Task: estimate the SevenNet-0 (machine-learned potential) result for MgV2O6 [C2/m].
Answer: volume 14.0 Å^3/atom
When it is measured, the volume is 11.28 Å³/atom (diffraction).

Q: What does DFT (PBE) give for Ce2Pt2CdPb [Cm]?
A: The volume is 24.8 Å^3/atom.

Task: estimate the MACE-MPA-0 (machine-learned potential) result for AuYO<sub>3</sub> [R32].
Answer: volume 14.4 Å^3/atom

Task: estimate the r2SCAN meta-GGA result for Mo<sub>5</sub>ZrN<sub>6</sub> [C2/m] (+1.6% biaxial strain in the (001) plane).
Answer: volume 10.6 Å^3/atom

Q: What does SevenNet-0 (machine-learned potential) give for Mg₃SSeTe [P3m1]?
A: The volume is 27.9 Å^3/atom.

Task: estimate the PET-OMat-S (machine-learned potential) result for GaAlP2 [P3m1] (+1.5% uniaxial strain along [11-20]).
Answer: volume 21.0 Å^3/atom

Task: estimate the r2SCAN meta-GGA result for B<sub>3</sub>P<sub>2</sub>As [I-4m2] (+0.5% uniaxial strain along [100]).
Answer: volume 12.3 Å^3/atom

Task: estimate the DFT (PBE) result for LiAgTa2O6 [R32] (+3% biaxial strain in the (0001) plane).
Answer: volume 12.2 Å^3/atom

Q: What does DFT (PBEsol) give for Co<sub>3</sub>Li<sub>4</sub>OF<sub>8</sub> [Cm] (-1% biaxial strain in the (100) plane)?
A: The volume is 9.2 Å^3/atom.

Task: estimate the EAM (force field) result for Pt<sub>3</sub>Fe<sub>2</sub> [R-3m] (-1% biaxial strain in the (0001) plane).
Answer: volume 13.4 Å^3/atom

Q: What does PET-OMat-S (machine-learned potential) give for ZnRhNiSi [F-43m] (at 6 GPa)?
A: The volume is 12.3 Å^3/atom.

Q: What does DFT-LDA give for Ge2BiSbSe5 [R3m]?
A: The volume is 24.6 Å^3/atom.

Task: estimate the DFT-LDA result for RbFeMo2O8 [P-3m1] (-3% uniaxial strain along [1-100]).
Answer: volume 15.8 Å^3/atom

Q: What does SevenNet-l3i5+D3(BJ) (machine-learned potential) give for AgScS<sub>2</sub> [R3m]?
A: The volume is 20.3 Å^3/atom.

Q: What does rev-vdW-DF2 give for Mo<sub>3</sub>TiS<sub>4</sub>Se<sub>4</sub> [Pmm2] (+3% biaxial strain in the (010) plane)?
A: The volume is 20.2 Å^3/atom.

Task: estimate the DFT (PBE) result for AgCr<sub>3</sub>N [P-4m2].
Answer: volume 12.6 Å^3/atom

Task: estimate the DFT (PBEsol) result for VPt<sub>2</sub>Si [P2<sub>1</sub>/m].
Answer: volume 14.4 Å^3/atom

Task: estimate the DFT-LDA result for Sb2Te3 [R-3m].
Answer: volume 31.4 Å^3/atom
In the lab, it shows a volume of 31.24 Å³/atom (diffraction).

Task: estimate the CHGNet 0.3.0 (machine-learned potential) result for AsTe [Fm-3m] (+0.8% uniaxial strain along [111]).
Answer: volume 26.1 Å^3/atom

Task: estimate the PET-OMat-S (machine-learned potential) result for Sc7GaN8 [P2/m].
Answer: volume 11.3 Å^3/atom

Q: What does DFT (PBEsol) give for spinel CoNi2S4 [Fd-3m] (at 4 GPa)?
A: The volume is 13.7 Å^3/atom.

Q: What does PET-OMAD-S (machine-learned potential) give for monoclinic zirconium dioxide (+3% biaxial strain in the (001) plane)?
A: The volume is 12.0 Å^3/atom.
In experiments on unstrained ZrO2 (P21/c), the volume is 11.72 Å³/atom (diffraction).

Q: What does DFT (PBEsol) give for face-centered cubic copper?
A: The volume is 11.3 Å^3/atom.
When Cu (Fm-3m) is measured, the volume is 11.81 Å³/atom (diffraction).

Q: What does MACE-MPA-0 (machine-learned potential) give for Zn<sub>5</sub>MgO<sub>6</sub> [R3]?
A: The volume is 12.4 Å^3/atom.